Calculated properties

We ran GGA-PBEsol on rhombohedral ordered CdS0.4Se0.6 (space group R3m) (+1% biaxial strain in the (0001) plane) and found that its min. optical phonon freq. at Γ (imag. as negative) is 25.29 cm⁻¹.
We ran r2SCAN+D3(BJ) on InSbS3 (space group Cmc21) and found that its min. optical phonon freq. at Γ (imag. as negative) is 29.66 cm⁻¹.
We ran GGA-PBEsol on tetragonal TiNb2Mn3 (space group P4/mmm) (+1% uniaxial strain along [100], other dimensions held) and found that its DOS within ~0.2 eV of EF is 0.718 states/eV per atom, its spin polarization near the Fermi level is -13.33 %, its max. atomic spin moment ms is 0.170 μ_B, its strain-induced change in total energy is 1.669 meV atom⁻¹ and its uniaxial stress (tension positive) is 4.026 GPa.
When orthorhombic LuCuSe2 (space group Pnma) (on the lattice of ScCuSe2) is calculated with HSE06, the calculated Eg^dir is 2.151 eV.
When monoclinic ordered Sr2Sn0.5Ge0.5O4 (space group C2/m) is calculated with SevenNet-0 (machine-learned potential), the bulk modulus is 107 GPa.
We ran HSE06 on rhombohedral TiNb2C2 (space group R-3m) and found that its calculated band gap Eg is 0.00 eV.
We ran mBEEF on hexagonal Hf2TiS3 (space group P-62c) and found that its mixing energy relative to TiS and HfS in the P-6m2 structure is 6.810 meV atom⁻¹.
When cubic NbRh2Zn (space group Fm-3m) is calculated with r²SCAN, the volume is 14.6 Å³ per atom.
When NbRhPtAg (space group I-4m2) is calculated with SevenNet-0 (machine-learned potential), the bulk modulus is 208 GPa.
We ran LDA (VWN) on trigonal LaSc2LuO6 (space group P3m1) and found that its directionally averaged hole effective mass (harmonic mean) is 1.266 m_0.
When rhombohedral Nb2W5 (space group R-3m) (+1% biaxial strain in the (0001) plane) is calculated with GGA-PBEsol (remark: without LO-TO splitting), the top zone-centre optical mode is 244 cm⁻¹.
We ran r²SCAN on tetragonal MgNa2SnTe4 (space group I-4) (remark: doubtful: it relaxed to a cell whose proportions differ from the given one's by over 8%) and found that its volume is 37.5 Å³ per atom.
When orthorhombic Ti3C (space group Immm) is calculated with GGA-PBEsol, the ΔEf is -0.47 eV atom⁻¹.
When rhombohedral CrPbS2 (space group R-3m) is calculated with MACE-MPA-0 (machine-learned potential) (remark: without LO-TO splitting), the top zone-centre optical mode is 299 cm⁻¹.
When tetragonal Cu4As (space group I4/m) (+2.4% uniaxial strain along [110]) is calculated with r2SCAN+D3(BJ), the DOS within ~0.2 eV of EF is 0.283 states/eV per atom, the strain-induced change in total energy is 2.173 meV atom⁻¹ and the uniaxial stress (tension positive) is 2.198 GPa.
When orthorhombic Ta3W4Ru (space group Pmm2) is calculated with PET-OMAD-S (machine-learned potential), the VRH shear modulus G is 93.48 GPa, the E_VRH is 250.0 GPa, the VRH Poisson's ratio is 0.337, the longitudinal sound speed in the polycrystalline material is 4.665 km/s, the aggregate shear-wave velocity VS is 2.312 km/s and the Debye temperature from elastic wave velocities is 304.3 K.
We ran HSE06 on VMo3Ru4 (space group P-6m2) (remark: doubtful) and found that its VRH shear modulus G is 113.9 GPa, its E_VRH is 303.0 GPa, its C11 is 456.3 GPa, its C12 is 252.1 GPa, its C13 is 172.8 GPa and its C33 is 567.4 GPa.
We ran HSE06 on cubic cesium sodium indium chloride (space group Fm-3m) and found that its calculated Eg^dir is 4.516 eV. In experiments on it, the optical gap is 4.9 eV (powder, UV-vis absorption).
When orthorhombic FeCoB2 (space group Imm2) (on the lattice of FeRuB2) is calculated with GGA-PBEsol, the DOS within ~0.2 eV of EF is 0.698 states/eV per atom, the mean Fermi velocity ⟨vF⟩ is 2.187 10⁵ m/s, the spin polarization near the Fermi level is 2.05 % and the max. atomic spin moment ms is 0.268 μ_B.
We ran r2SCAN+D3(BJ) on rhombohedral elemental selenium (space group R-3) (at 4 GPa) (remark: without LO-TO splitting) and found that its top zone-centre optical mode is 235 cm⁻¹. Experimentally, Se (chain-structured selenium, P3121) at ambient pressure has a highest zone-centre phonon of 236 cm⁻¹ (powder, Raman spectroscopy).
We ran r²SCAN on trigonal Ru3Si2 (space group P-3m1) and found that its c-axis resistivity scaling figure of merit (ρ0λ) is 7.521 10⁻¹⁶ Ω m².
We ran HSE06 on monoclinic Cu10InSn (space group C2/m) and found that its DOS within ~0.4 eV of EF is 0.216 states/eV per atom.
When cubic NaCdIrH6 (space group F-43m) is calculated with DSH, the calculated Eg^dir is 6.043 eV.
We ran HISS+SOC on WPtCu (space group P4/nmm) (-1% biaxial strain in the (110) plane) and found that its volume is 14.0 Å³ per atom.